rVV10 predicts that C10H22 (space group P-1) (at 1.5 gigapascals) has a cell volume per atom of 6.6 Å³/atom. As measured, C10H22 (P-1) at ambient pressure has a volume of 7.93 Å³/atom (150 K, diffraction).
PBEsol+DMFT predicts that TaCo4Ge5 (space group P4/mmm) has a largest local d moment surviving at long times in the paramagnet of 0.351 μB, a largest instantaneous d-electron local moment of 1.374 μB and a quasiparticle mass renormalisation of 1.472.
r2SCAN predicts that CInSSc (space group P2/m) (+0.5% [001] uniaxial strain) has a DOS near EF (about ±0.2 eV) of 0.117 states/eV per atom, an energy difference ΔE with respect to the unstrained lattice of 0.250 meV per atom and an axial stress under uniaxial loading (tensile positive) of 0.903 GPa.
r2SCAN predicts that Ga5Mn2 (space group P4/mbm) has a lattice parameter a of 8.800 angstrom, a lattice constant c of 2.693 angstrom, a crystallographic density Dx of 7.302 g cm⁻³, a mean nearest-neighbour distance of 2.625 angstrom, a shortest bond length from Mn to its first coordination sphere of 2.603 angstrom and a largest Mn–ligand distance in the first coordination shell of 2.722 angstrom. In the lab, it shows a = 8.803, c = 2.694 Å (Mn2Hg5 type).
r2SCAN gives HfMo4O16Zr (space group C2) a lattice parameter a of 11.50 angstrom, a lattice parameter b of 7.858 angstrom, a lattice constant c of 7.455 angstrom, a crystallographic density Dx of 5.305 g cm⁻³, a mean nearest-neighbour distance of 1.829 angstrom and a conventional unit cell angle β of 122.3 deg.
PBEsol gives HfTa2W8 (space group C2/m) (+1.5% uniaxial strain along [001]) a cell volume per atom of 16.4 Å³/atom.
MACE-MPA-0 (machine-learned potential) predicts that TaCo2Al (space group Fm-3m) (+2% biaxial strain in the (110) plane) has an energy difference ΔE with respect to the unstrained lattice of 11.07 meV per atom and an average in-plane stress (tensile positive) of 6.500 GPa.
LDA predicts that In7Te (space group Fm-3m) (-1.6% [111] uniaxial strain) (remark: doubtful: the k-mesh, or the interpolation on it, may be too coarse) has a DOS near EF (about ±0.2 eV) of 0.380 states/eV per atom.
HISS gives CH6BF4N3 (space group R3m) (at 2 gigapascals) a computed minimum direct band gap of 8.278 eV and a reciprocal of the direction-averaged inverse hole effective mass of 3.153 m_0. When CH6BF4N3 (R3m) at ambient pressure is measured, the optical gap is 6.42 eV (UV transmission cut-off edge).
MACE-MPA-0 (machine-learned potential) gives Hf3ZrSe8 (space group Pmmm) (remark: doubtful: it relaxed to a cell whose proportions differ from the given one's by over 8%) an enthalpy of formation of -1.01 eV per atom.
v2-sregTM predicts that Mo2Ni2W (space group I4mm) has a DOS near EF (about ±0.2 eV) of 0.346 states/eV per atom.
PBEsol predicts that CoScZnZr (space group P4mm) has a magnetic moment of 0.09 Bohr magnetons per atom.
r2SCAN gives Br2ClRb3 (space group P-3m1) an enthalpy of formation of -2.13 eV per atom.
r2SCAN predicts that Al3BGaN5 (space group R3m) has a cell volume per atom of 9.8 Å³/atom.
r2SCAN predicts that Ni3Zn (space group I4/mmm) (remark: doubtful: it includes the strain energy of another functional's geometry) has an enthalpy of formation of -0.12 eV per atom.
rev-vdW-DF2 gives HfO4Zr (space group P-4m2) ((001) plane strained biaxially by +2.4%, remaining dimensions unchanged) (remark: doubtful) a reciprocal of the direction-averaged inverse hole effective mass of 1.382 m_0.
PBEsol predicts that AgPd8 (space group I4/mmm) has a lowest ω_opt(Γ) (< 0 if imaginary) of -47.42 1/cm.
evGW@r2SCAN predicts that STe4Zn5 (space group Imm2) has a computed band gap of 2.51 eV.
WC gives FeMn2Ni2Pd (space group P3m1) a computed band gap of 0.00 eV.
r2SCAN-L gives Cr4Se8Zr (space group P-3m1) (NM calculation) a DOS near EF (about ±0.4 eV) of 1.295 states/eV per atom.
r2SCAN gives Ti12HfIn3 (space group Imm2) (at 6 GPa) a computed band gap of 0.00 eV.
PET-OMAD-S (machine-learned potential) gives AuIr2Zr (space group P4/mmm) (+2% [001] uniaxial strain, lateral dimensions fixed) an energy difference ΔE with respect to the unstrained lattice of 7.052 meV per atom and an axial stress under uniaxial loading (tensile positive) of 7.047 GPa.
r2SCAN+D3(BJ) predicts that C8H6F3NO (space group P-1) (at 3 gigapascals) has a largest F–ligand distance in the first coordination shell of 1.355 angstrom and a volume change of -13.95 %.
r2SCAN+SOC gives K2LiRb3Sb2 (space group R-3m) an enthalpy of formation of -0.57 eV per atom.
optB86b-vdW predicts that AgNi3SbSn2 (space group Cm) has a DOS near EF (about ±0.2 eV) of 0.471 states/eV per atom.
WC gives Fe6InSi (space group R-3m) a DOS near EF (about ±0.2 eV) of 0.819 states/eV per atom, a spin polarisation near the Fermi level of -30.04 % and a largest local magnetic moment (spin contribution) of 2.405 μB.
B3LYP predicts that GeBi2S2Te2 (space group Pmm2) has a cell volume per atom of 34.0 Å³/atom.
r2SCAN predicts that Re3Si (space group Fm-3m) has an enthalpy of formation of 0.12 eV per atom. In experiments on Re3Si (phase not stated), the formation enthalpy is -51.7 kJ/mol (298 K).
MEAM (force field) gives MnNi5 (space group P-62m) a B0 of 184 GPa.
PBEsol predicts that YCuO3 (space group Pm-3m) has a DOS near EF (about ±0.2 eV) of 0.204 states/eV per atom, a G_Hill of 89.01 GPa, a Young's modulus E in the Hill approximation of 232.9 GPa, an elastic stiffness c11 of 379.9 GPa, an elastic stiffness c12 of 114.1 GPa and an elastic stiffness c44 of 67.71 GPa.
r2SCAN gives CdPb4S4Se (space group R3m) (+0.75% [11-20] uniaxial strain) a reciprocal of the direction-averaged inverse hole effective mass of 0.250 m_0, an energy difference ΔE with respect to the unstrained lattice of 0.231 meV per atom and an axial stress under uniaxial loading (tensile positive) of 0.423 GPa.
PET-MAD-S 1.6 (machine-learned potential) predicts that HfNTi4 (space group C2/c) has a lowest ω_opt(Γ) (< 0 if imaginary) of 85.86 1/cm.